According to PBEsol, orthorhombic BeZnO2 [Pmn2_1, no. 31] has a cell parameter a of 2.901 Å, a cell parameter along the b axis of 5.347 Å, a lattice constant c of 4.673 Å, a volumetric mass density of 4.875 g/cm^3, an average nearest-neighbor distance ⟨dNN⟩ of 1.719 Å and a mean separation ⟨d⟩ between zinc and its 4 closest neighbors of 1.958 Å.

At the LDA level, a freestanding sheet of 1T-germanium diiodide (number of layers: 1) shows an EA of 4.11 eV.

In experiments on BN (hexagonal (layered), P63/mmc), the smallest direct gap is 6.42 eV (film, 300 K, photocurrent excitation spectroscopy). At the LDA level, r-BN [R3m] shows a calculated smallest valence-to-conduction band gap at the same k-point of 4.623 eV.

At the LAK level, anti-Th3P4-type La4Sb3 shows a N(E) within ~0.4 eV of EF of 0.851 states/eV per atom.

At the LDA level, a neutral nitrogen interstitial (N_i) in hexagonal molybdenum mononitride [P6_3/mmc, no. 194] (32-atom cell, N-rich growth conditions) shows a defect formation enthalpy ΔHf of 2.79 eV.

At the optB88-vdW level, a freestanding sheet of rhombohedral Sb2Se2Te [R3m, no. 160] (number of layers: 2) (remark: doubtful) shows an ionization potential (IP) of 5.62 eV.

At the revPBE+D3(BJ) level, orthorhombic BeZn2S2Se [Imm2, no. 44] (remark: doubtful: it includes the strain energy of another functional's geometry) shows a heat of formation of -0.84 eV atom⁻¹.

According to WC, tetragonal ZrSnC2 [P-4m2, no. 115] has a calculated band gap of 0.30 eV.

At the PBE level, a hydrogen-on-nitrogen substitution (H_N) in delta′-dititanium nitride (1 out of 10) shows a ΔE_sub of 3.68 eV.

At the r2SCAN level, hexagonal Ru5Pt [P-6m2, no. 187] (+1.5% biaxial strain in the (0001) plane) shows a N(E) within ~0.4 eV of EF of 0.917 states/eV per atom.

At the PBE level, cubic SiGe7 [P-43m, no. 215] shows a G_VRH of 45.31 GPa, a modulus of elasticity (Hill average) of 106.8 GPa, a ΔE_mix vs. Fd-3m Si and Fd-3m Ge of 9.302 meV/atom, a calculated Vickers hardness (empirical relation) of 6.842 GPa, a vL (polycrystal) of 4.926 km/s and a S-wave velocity of the polycrystalline material of 3.080 km/s.

At the PBE level, the (100) surface of WMoSi4 [C2/m] (11.8 Å film) shows a work function of 4.49 eV.

At the LDA level, a neutral missing sulfur atom (v_S) (next to 2 Ta and 1 W) in orthorhombic Ta2WReS8 [Pmm2, no. 25] (24-atom cell, μi = μi(pure element)) (remark: doubtful: it includes the strain energy of another functional's geometry) shows a defect formation enthalpy ΔHf of 3.37 eV.

When bulk BiSb3Te6 (alloy, R-3m) is measured, the band gap is 0.17 eV (FTIR absorption edge). At the HSE06 level, a freestanding sheet of monoclinic BiSb3Te6 [Pm, no. 6] (number of layers: 2) shows a calculated band gap of 0.65 eV.

At the PBEsol level, a carbon-on-nitrogen substitution (C_N) (next to 3 Ge) in hexagonal Ge3Si3N8 [P-6, no. 174] (1 out of 16) shows a ΔE_sub of 2.88 eV.

At the PBE level, the (100) surface of Fe2PtPd [I4/mmm] (5.7 Å film) shows a work function of 4.68 eV.